Calculated properties

According to rMS-RPBEl, a neutral vanadium vacancy (site 3 of 4) in V₁₅Al in Pm-3m (supercell size: 32 atoms, chemical potential limit: Al-rich) (remark: doubtful: it includes the strain energy of another functional's geometry) has an energy of formation of 2.6 eV.

According to r2SCAN+D3(BJ), Nb2MoWSe8 in Pm has an a-axis lattice constant of 5.860 Å, a b lattice parameter of 3.384 Å, a c-axis lattice parameter of 12.92 Å, a ρ_calc of 7.196 g cm⁻³, an avg. NN distance rNN of 2.559 Å and a lattice angle β of the conventional cell of 98.66 deg.

According to r2SCAN, a C-on-N substitution (next to 2 Fe) in Ca₂FeN₂ in C2/m (substitution level 1/12) (remark: not the ground state) has a density of states within about 0.4 eV of the Fermi energy of 0.207 states/eV per atom, a degree of spin polarisation around EF of -26.20 %, a total magnetic moment per cell of 13.23 μB and a maximum spin magnetic moment on a single atom of 2.066 μB.

According to r2SCAN+SOC, the (0001) surface plane of HfGe₂ in P6₂22 (16.3 Å thick film) (remark: doubtful: it includes the strain energy of another functional's geometry) has a surface energy γ of 1.7 J m⁻².

According to PET-OMat-S (machine-learned potential), Y₂MnSe₃S in R-3m has a heat of formation of -1.5 eV atom⁻¹.

At the PBEsol level, Se substituting for Br in HfTiBr6 in P-31m (16.7% Se) shows a density of states within about 0.4 eV of the Fermi energy of 0.268 states/eV per atom, a total magnetic moment per cell of 0.000 μB and a maximum spin magnetic moment on a single atom of 0.000 μB.

According to r2SCAN, Hf₃Ta₃Zr₂V in R3 has a heat of formation of 0.1 eV atom⁻¹.

At the LDA level, Zn substituting for Cu (next to 8 Cu and 4 Rh) in Rh2Cu5 in P-1 (1 in 20) (remark: doubtful: it includes the strain energy of another functional's geometry) shows a substitutional energy of -0.8 eV.

At the SCAN+rVV10 level, a Ti-on-Y substitution in YFeAl₄ in Pmma (substitution level 1/4) shows a density of states within about 0.4 eV of the Fermi energy of 0.434 states/eV per atom.

At the vdW-DF3-opt2 level, the (010) surface of NbWMo2 in Immm (9.0 Å film) shows a computed bandgap of 0.0 eV.

According to HSE06, Bi₂SiO₅ in Cmc2₁ has an a-axis lattice constant of 15.31 Å, a b lattice parameter of 5.488 Å and a c-axis lattice parameter of 5.361 Å. Experiment gives Bi2SiO5 (Cmc21) a = 15.19, c = 5.314 Å (on the paper's own axes).

According to MACE-MPA-0 (machine-learned potential), HfZrMo in I4mm has a cell volume per atom of 20 Å³/atom.